DFT results

BaCaMnO4 (I4mm), under uniaxial strain of +0.5% in the [001] direction | r2SCAN | maximum spin magnetic moment on a single atom 2.562 Bohr magnetons
VNi2S6 (C2/m) | HSE12s | maximum spin magnetic moment on a single atom 1.623 Bohr magnetons
CrO6Sn2 (P4_2/mnm) | HSE06 | maximum spin magnetic moment on a single atom 2.060 Bohr magnetons
As2CrS4 (P-1) | HSE06 | maximum spin magnetic moment on a single atom 3.378 Bohr magnetons
double perovskite La2LiO6Ru, (001) biaxial strain, ε = -1.2% | HSE06 | maximum spin magnetic moment on a single atom 2.119 Bohr magnetons | median optical transition energy 8.462 eV; vs expt.: unstrained La2LiO6Ru (P21/c): ordered moment = 2.2 μB (powder, for Ru, neutron diffraction)
FeB (iron monoboride) (Pnma), parallel spin alignment | LDA | maximum spin magnetic moment on a single atom 1.066 Bohr magnetons; vs expt.: FeB (Pnma): ordered moment = 1.1 μB (for Fe, 4 K, magnetisation)
alpha-nickel molybdate, (100) biaxial strain, ε = +0.8% | B3PW91 | maximum spin magnetic moment on a single atom 1.702 Bohr magnetons; vs expt.: unstrained NiMoO4 (C2/m): ordered moment = 1.62 μB (for Ni, 1.5 K, neutron powder diffraction)
CoLu (Pm-3m) | LDA | maximum spin magnetic moment on a single atom 0.375 Bohr magnetons
CrAs2 (chromium diarsenide) (Pnnm) | OFR2 (remark: not the ground state) | maximum spin magnetic moment on a single atom 2.049 Bohr magnetons
C4H12Cl2CoN20 (P4nc), pressure: 4 GPa | vdW-DF | maximum spin magnetic moment on a single atom 0.873 Bohr magnetons
Hf3O8V (P-4m2) | optB88-vdW | maximum spin magnetic moment on a single atom 1.040 Bohr magnetons
Cl4MoOTl (C2) | r2SCAN+rVV10 | maximum spin magnetic moment on a single atom 0.837 Bohr magnetons
Sb3Se8V (R-3m) | sX-LDA | maximum spin magnetic moment on a single atom 2.415 Bohr magnetons
Ge4MnS5 (I4), at the lattice parameters of MnGe4Se5 | HISS | maximum spin magnetic moment on a single atom 4.624 Bohr magnetons
Cs2CuF6Tl (Fm-3m) | HSE06 | maximum spin magnetic moment on a single atom 1.153 Bohr magnetons
MgMn5Te6 (P3m1) | MN15 | maximum spin magnetic moment on a single atom 4.551 Bohr magnetons
CdMnO3 (I4/mcm) | TPSS (remark: not the ground state) | maximum spin magnetic moment on a single atom 2.640 Bohr magnetons
MnAg3Se4 (I-42m), spins ferromagnetic | HSE06 | maximum spin magnetic moment on a single atom 3.638 Bohr magnetons
Pr2O2Se (praseodymium oxyselenide) (P-3m1), at the lattice parameters of Pr2O2S | HSEsol | maximum spin magnetic moment on a single atom 1.878 Bohr magnetons
Na2OsCl6 (R-3), -1% biaxial strain in the (0001) plane | PBEsol+SOC | maximum spin magnetic moment on a single atom 1.057 Bohr magnetons | largest orbital moment magnitude on any atom 0.353 Bohr magnetons
anhydrous copper nitroprusside (C5CuFeN6O), (110) biaxial strain, ε∥ = +1.6%, ε⊥ = 0 | PBEsol | maximum spin magnetic moment on a single atom 0.633 Bohr magnetons | E(ε) − E(0) 2.538 meV atom⁻¹ | ⟨σ∥⟩ (tension positive) 1.485 GPa
MoBr4 (molybdenum tetrabromide) (C2/m), under uniaxial strain of -0.8% in the [001] direction | HISS | maximum spin magnetic moment on a single atom 0.939 Bohr magnetons
hexagonal cesium nickel trifluoride, ↑↓↑↓ spin stacking of (0001) planes | r2SCAN | maximum spin magnetic moment on a single atom 1.737 Bohr magnetons | E − E(FM start) 8.64 meV per Ni atom; vs expt.: CsNiF3 (P63/mmc): ordered moment = 2.26 μB (for Ni, neutron diffraction)
CoCl2 (cobalt(II) chloride) (P-3m1) | LDA+U | maximum spin magnetic moment on a single atom 2.681 Bohr magnetons; vs expt.: CoCl2 (rhombohedral, R-3m): ordered moment = 3.1 μB (for Co, neutron diffraction)
CoIn2O6Ti (R3), (0001) biaxial strain, ε = +1.5% | r2SCAN | maximum spin magnetic moment on a single atom 2.588 Bohr magnetons
Cr2Al (P-3m1), spins up-up-down | OFR2 | maximum spin magnetic moment on a single atom 0.000 Bohr magnetons | total energy with respect to the solution started from parallel spins 0.002 meV per Cr atom; vs expt.: Cr2Al (I4/mmm): ordered moment = 0.9 μB (for Cr, neutron diffraction)
Cu2MoCl6 (R-3) | HSE06+D3(BJ) | maximum spin magnetic moment on a single atom 1.782 Bohr magnetons
rokühnite (Cl2FeH4O2), under uniaxial strain of +3% in the [001] direction | r2SCAN | maximum spin magnetic moment on a single atom 3.640 Bohr magnetons
Cs2F6Fe (P-3m1), ↑↓↑↓ spin stacking of (0001) planes | PBEsol | maximum spin magnetic moment on a single atom 3.445 Bohr magnetons | ΔE relative to the FM-initialized calculation -101.0 meV per Fe atom
Ba2MnO8P2 (C2/m), (001) biaxial strain, ε = +1.6% | PBEsol | maximum spin magnetic moment on a single atom 4.202 Bohr magnetons | E(ε) − E(0) 3.590 meV atom⁻¹ | ⟨σ∥⟩ (tension positive) 2.159 GPa
As2MnSr (I4/mmm), pressure: 1.5 GPa | r2SCAN | maximum spin magnetic moment on a single atom 3.577 Bohr magnetons
MnO6SrTe (P312) | DD-RSH-CAM | maximum spin magnetic moment on a single atom 3.265 Bohr magnetons